When Ga₅Cu₃Y₂ (space group Ibam) is calculated with r²SCAN, the shear modulus is 49 GPa and the Young's modulus is 126 GPa.
We ran r²SCAN on Y₂SbSe (space group R3̄m) and found that its shear modulus is 44 GPa and its Young's modulus is 109 GPa.
When La₄SeS₂ (space group R3̄m) is calculated with r²SCAN, the shear modulus is 28 GPa and the Young's modulus is 72 GPa.
When Ga₆Pt₄Th (space group P6̄m2) is calculated with r²SCAN, the shear modulus is 45 GPa and the Young's modulus is 124 GPa.
When Ag₃₂ZrSc₃₁ (space group Im3̄m) is calculated with GGA-PBEsol, the shear modulus is 33 GPa and the Young's modulus is 88 GPa.
We ran r²SCAN on NiLuBC (space group P4/nmm) and found that its shear modulus is 106 GPa and its Young's modulus is 265 GPa.
We ran r²SCAN on AuSbO₃ (space group C2/m) and found that its shear modulus is 28 GPa and its Young's modulus is 74 GPa.
When ZrMgN₂ (space group I4₁/amd) is calculated with r2SCAN+rVV10, the shear modulus is 145 GPa and the Young's modulus is 352 GPa.
We ran GGA-PBEsol on AuSc₂ (space group Pnma) and found that its shear modulus is 32 GPa and its Young's modulus is 87 GPa.
We ran r2SCAN+rVV10 on InY₄Se₆ (space group Cmcm) and found that its shear modulus is 25 GPa and its Young's modulus is 64 GPa.
We ran r²SCAN on SrMgCu4 (space group F-43m) and found that its shear modulus is 21 GPa and its Young's modulus is 58 GPa.
When neighborite (MgNaF₃) is calculated with r²SCAN, the shear modulus is 47 GPa and the Young's modulus is 117 GPa. Measurements on MgNaF3 (Pnma) find a shear modulus of 46.7 GPa (single crystal, Brillouin spectroscopy).
When InYSe₃ (space group R3m) is calculated with r2SCAN+D4, the shear modulus is 18 GPa and the Young's modulus is 45 GPa.
When In₃Ca₈ (space group P1̄) is calculated with r²SCAN, the shear modulus is 20 GPa and the Young's modulus is 48 GPa.
When AlNi₄ (space group I4/m) is calculated with r2SCAN+rVV10, the shear modulus is 89 GPa and the Young's modulus is 233 GPa.
We ran r²SCAN on GeAs4Te7 (space group P-3m1) and found that its shear modulus is 18 GPa and its Young's modulus is 45 GPa.
We ran GGA-PBEsol on Ti3MoGa2 (space group P-3m1) and found that its shear modulus is 75 GPa and its Young's modulus is 195 GPa.
When Cu3AlSe4 (space group I-42m) is calculated with r²SCAN, the shear modulus is 18 GPa and the Young's modulus is 51 GPa.
We ran r2SCAN+rVV10 on ScAuS₂ (space group R3̄m) and found that its shear modulus is 17 GPa and its Young's modulus is 48 GPa.
We ran r²SCAN on Sc₄As₃Se (space group R3̄m) and found that its shear modulus is 61 GPa and its Young's modulus is 150 GPa.
When MgCd2Te3 (space group Cc) is calculated with r²SCAN, the shear modulus is 14 GPa and the Young's modulus is 37 GPa.
When MnPb₁₅S₄₈ (space group P1) is calculated with r2SCAN+rVV10, the shear modulus is 11 GPa and the Young's modulus is 27 GPa.
We ran r²SCAN on CdAs₂O₆ (space group P3̄1m) and found that its shear modulus is 70 GPa and its Young's modulus is 181 GPa.
When paraguanajuatite (Bi₂Se₃) is calculated with r²SCAN, the shear modulus is 15 GPa and the Young's modulus is 36 GPa. When Bi2Se3 (R-3m) is measured, the Young's modulus is 110.2 GPa (Se-deficient, Bi-rich, c-axis-oriented film on InP(111), nanoindentation).